How well do first-principles methods describe CsB3O3F2(OH)2 (P21/c)?

Volume. Calculations give 13 Å³/atom with r2SCAN. Experiment gives 13.08 Å³/atom (300 K, diffraction).